Calculated properties

With LDA, we obtain for ZnGeN2 (No. 166) an elastic stiffness c13 of 104.4 GPa, an elastic stiffness c33 of 448.4 GPa, an elastic stiffness c44 of 62.81 GPa, an isotropic Poisson ratio (VRH) of 0.293, a polycrystalline longitudinal elastic wave velocity v_l of 7.138 km/s and an aggregate shear-wave velocity V_S of 3.863 km/s.
With PBEsol, we obtain for hexagonal close-packed Os an elastic stiffness c13 of 248.8 GPa, an elastic stiffness c33 of 900.7 GPa, an elastic stiffness c44 of 273.9 GPa, an isotropic Poisson ratio (VRH) of 0.239, a polycrystalline longitudinal elastic wave velocity v_l of 6.005 km/s and an aggregate shear-wave velocity V_S of 3.518 km/s. Experimentally, it has a C13 of 217.8 GPa (single crystal, 300 K), a C33 of 819.9 GPa (single crystal, 300 K), a C44 of 259.2 GPa (single crystal, 300 K), a Poisson's ratio of 0.25 (hcp), a longitudinal speed of sound of 5750 m/s (polycrystal, 293 K) and a transverse speed of sound of 3340 m/s (hcp).
Calculations on NbSiC2 (P3m1) with PBEsol yield an elastic stiffness c13 of 118.4 GPa, an elastic stiffness c33 of 370.3 GPa, an elastic stiffness c44 of 57.69 GPa, a free-carrier plasma energy averaged over all directions of 4.078 eV, a basal-plane Drude plasma energy ħω_p of 3.809 eV and a Drude ħω_p (c-axis component) of 4.568 eV.
With PBEsol, we obtain for Nb2AsP (No. 187) an elastic stiffness c13 of 149.9 GPa, an elastic stiffness c33 of 384.8 GPa, an elastic stiffness c44 of 190.3 GPa, a free-carrier plasma energy averaged over all directions of 2.058 eV, a basal-plane Drude plasma energy ħω_p of 1.687 eV and a Drude ħω_p (c-axis component) of 2.648 eV.
Calculations on MgZnSe2 (No. 156) with LDA yield an elastic stiffness c13 of 40.32 GPa, an elastic stiffness c33 of 104.0 GPa, an elastic stiffness c44 of 16.00 GPa, an isotropic Poisson ratio (VRH) of 0.348, a polycrystalline longitudinal elastic wave velocity v_l of 4.453 km/s and an aggregate shear-wave velocity V_S of 2.151 km/s.
With r2SCAN, we obtain for AlTi (No. 194) an elastic stiffness c13 of 77.40 GPa, an elastic stiffness c33 of 236.9 GPa, an elastic stiffness c44 of 87.75 GPa, an isotropic Poisson ratio (VRH) of 0.297, a polycrystalline longitudinal elastic wave velocity v_l of 7.012 km/s and an aggregate shear-wave velocity V_S of 3.769 km/s. Experimentally, AlTi (γ, P4/mmm) has a Poisson's ratio of 0.238.
Calculations on Sc2InAlN4 (No. 160) with PBEsol yield an elastic stiffness c13 of 99.20 GPa, an elastic stiffness c33 of 439.2 GPa, an elastic stiffness c44 of 120.8 GPa, an isotropic Poisson ratio (VRH) of 0.238, a polycrystalline longitudinal elastic wave velocity v_l of 8.429 km/s and an aggregate shear-wave velocity V_S of 4.943 km/s.
Calculations on CsLuS2 (No. 166) with PBEsol yield an elastic stiffness c13 of 26.80 GPa, an elastic stiffness c33 of 100.7 GPa, an elastic stiffness c44 of 29.28 GPa, an isotropic Poisson ratio (VRH) of 0.241, a polycrystalline longitudinal elastic wave velocity v_l of 3.896 km/s and an aggregate shear-wave velocity V_S of 2.276 km/s.
With PBEsol, we obtain for Cd2ZnSeTe2 (No. 119) an elastic stiffness c13 of 40.72 GPa, an elastic stiffness c33 of 62.67 GPa, an elastic stiffness c44 of 23.48 GPa, an isotropic Poisson ratio (VRH) of 0.339, a polycrystalline longitudinal elastic wave velocity v_l of 3.507 km/s and an aggregate shear-wave velocity V_S of 1.730 km/s.
Calculations on tetragonal ZrH2 with LDA yield an elastic stiffness c13 of 119.8 GPa, an elastic stiffness c33 of 161.3 GPa, an elastic stiffness c44 of 37.54 GPa, an isotropic Poisson ratio (VRH) of 0.388, a polycrystalline longitudinal elastic wave velocity v_l of 5.752 km/s and an aggregate shear-wave velocity V_S of 2.463 km/s.
Calculations on PdAgSn2 (P-3m1) with PBEsol yield an elastic stiffness c13 of 70.22 GPa, an elastic stiffness c33 of 146.9 GPa, an elastic stiffness c44 of 47.81 GPa, a free-carrier plasma energy averaged over all directions of 7.009 eV, a basal-plane Drude plasma energy ħω_p of 7.511 eV and a Drude ħω_p (c-axis component) of 5.878 eV.
With PBEsol, we obtain for NiAl (P-6m2) an elastic stiffness c13 of 106.0 GPa, an elastic stiffness c33 of 335.0 GPa, an elastic stiffness c44 of 96.50 GPa, an isotropic Poisson ratio (VRH) of 0.289, a polycrystalline longitudinal elastic wave velocity v_l of 6.670 km/s and an aggregate shear-wave velocity V_S of 3.635 km/s. As measured, NiAl (Pm-3m) has a Poisson's ratio of 0.313 (polycrystal, 295 K).